{"formula": "ordered ZrSn0.5Ge0.5O4", "sg": "Cmm2, no. 35", "xc": "DFT (PBEsol)", "electron band mass [m_0]": 0.63}
{"formula": "ordered YGa0.5Al0.5N2", "sg": "P3m1, no. 156", "xc": "MACE-MPA-0 (machine-learned potential)", "formation enthalpy [eV atom⁻¹]": -1.06}
{"formula": "Au3In2", "sg": "C2/m", "xc": "DFT (PBEsol)", "theoretical density [g cm⁻³]": 14.06, "average nearest-neighbor distance [Å]": 2.766, "a-axis lattice constant [Å]": 9.272, "b lattice parameter [Å]": 3.659, "unit-cell edge length c [Å]": 6.726, "β (conventional cell) [°]": 121.8}
{"formula": "Mg3P2", "sg": "P-3m1, no. 164", "experiment": "Mg3P2 (Ia-3): band gap = 1.6 eV (approximate value)", "xc": "PBE+D3", "computed Eg^dir [eV]": 1.840}
{"formula": "PbTiO3", "sg": "Amm2, no. 38", "xc": "GLLB-SC", "hole eff. mass (directional harmonic avg.) [m_0]": 0.583}
{"formula": "CsTaTe3", "sg": "P6_3/mmc, no. 194", "xc": "r2SCAN meta-GGA", "theoretical density [g cm⁻³]": 6.178, "average nearest-neighbor distance [Å]": 3.041, "a-axis lattice constant [Å]": 8.244, "unit-cell edge length c [Å]": 6.363, "⟨d⟩ from the Te site to its 2 NNs [Å]": 2.796}
{"formula": "NaYZn6P5", "sg": "I4mm, no. 107", "xc": "DFT (PBE)", "volume per atom [Å^3/atom]": 18.8}
{"formula": "ScBiO3", "sg": "R32, no. 155", "xc": "DFT (PBE)", "lowest q = 0 optical phonon frequency ν_opt (minus sign if imaginary) [1/cm]": 94.36}
{"formula": "ordered Ba0.5Ca0.5SnO3", "sg": "P4/mmm, no. 123", "xc": "SevenNet-0 (machine-learned potential)", "G_Hill [GPa]": 72.72, "Young's modulus (Voigt–Reuss–Hill average) [GPa]": 185.5, "stiffness matrix element C11 [GPa]": 251.4, "stiffness matrix element C12 [GPa]": 85.62, "stiffness matrix element C13 [GPa]": 76.85, "stiffness matrix element C33 [GPa]": 257.4}
{"formula": "Cd2SiMoO7", "sg": "Cm, no. 8", "case": "uniaxial [010] strain of -1%", "xc": "DFT (PBEsol)", "computed Eg^dir [eV]": 2.408}
{"formula": "LaH2F", "sg": "P6/mmm, no. 191", "xc": "DFT (PBEsol)", "remark": "doubtful", "hole eff. mass (directional harmonic avg.) [m_0]": 0.357}
{"formula": "BaZn2As2", "sg": "Pnma, no. 62", "case": "uniaxial strain ∥ [100]: +3%, transverse dimensions constant", "xc": "DFT-LDA", "remark": "doubtful", "E(ε) − E(0) [meV atom⁻¹]": 4.260}
{"formula": "wurtzite Si0.5Ge0.5", "sg": "P6_3mc, no. 186", "case": "uniaxial strain ∥ [1-100]: +2%, transverse dimensions constant", "experiment": "Si0.5Ge0.5 (diamond-type random alloy, Fd-3m): highest zone-centre phonon = 490 cm⁻¹ (film, 300 K, Raman scattering)", "xc": "GFN1-xTB (tight binding)", "remark": "without LO-TO splitting", "highest Γ-point phonon frequency [1/cm]": 322}
{"formula": "ordered Hf0.75Zr0.25O2", "sg": "P1, no. 1", "case": "+4.5% shear, axes [010] and [001]", "xc": "r2SCAN meta-GGA", "E(ε) − E(0) [meV atom⁻¹]": 7.386, "stress in shear [GPa]": 4.501}
{"formula": "InTe", "sg": "I4/mcm", "experiment": "InTe (Fm-3m): volume = 29.22 Å³/atom (diffraction)", "xc": "DFT-LDA", "volume per atom [Å^3/atom]": 30.2}
{"formula": "MgSn5O6", "sg": "P4mm, no. 99", "case": "(001)-plane biaxial strain: +1.6%", "xc": "PBE+D3(BJ)", "electron band mass [m_0]": 0.34}